Calculated properties

| formula | space group | case | theory | remark | ω_max(Γ) [cm^-1] | experimental value |
|---|---|---|---|---|---|---|
| L12 Au3Ni | - | 2 GPa | PBE | without LO-TO splitting | 167 | - |
| ruthenium diarsenide | Pnnm, #58 | using the RuP2 cell parameters | PBEsol | without LO-TO splitting | 396 | - |
| pyrite-type platinum diphosphide | - | ε_biax = +1.5% in the (001) plane | PBEsol | without LO-TO splitting | 482 | - |
| BiO3Ti | R-3, #148 | - | SevenNet-0+D3(BJ) (machine-learned potential) | doubtful: it relaxed to a cell whose proportions differ from the given one's by over 8%; without LO-TO splitting | 616 | - |
| CuLa2S6V | Fm-3m, #225 | - | SevenNet-0 (machine-learned potential) | without LO-TO splitting | 443 | - |
| SiGe | P-3m1 | - | LDA | without LO-TO splitting | 489 | Si0.5Ge0.5 (diamond-type random alloy, Fd-3m): highest zone-centre phonon = 490 cm⁻¹ (film, 300 K, Raman scattering) |
| NbH | I4/mmm | -1.5% biaxial strain in the (001) plane | r²SCAN | without LO-TO splitting | 1559 | - |
| zinc blende gallium arsenide | - | ε_biax = +3% in the (001) plane | PBEsol | without LO-TO splitting | 251 | unstrained GaAs (F-43m): highest zone-centre phonon = 269.1 cm⁻¹ (polycrystal, 295 K, micro-Raman) |
| Cd2STe | P-4m2, #115 | - | PET-OMAD-S (machine-learned potential) | without LO-TO splitting | 236 | - |
| Mn2FeNi9 | P4/mmm | - | SevenNet-0 (machine-learned potential) | without LO-TO splitting | 290 | - |
| O2SVZn | P4/mmm, #123 | - | MACE-MPA-0 (machine-learned potential) | without LO-TO splitting | 533 | - |
| GeSi5 | P3m1, #156 | - | LDA | without LO-TO splitting | 511 | - |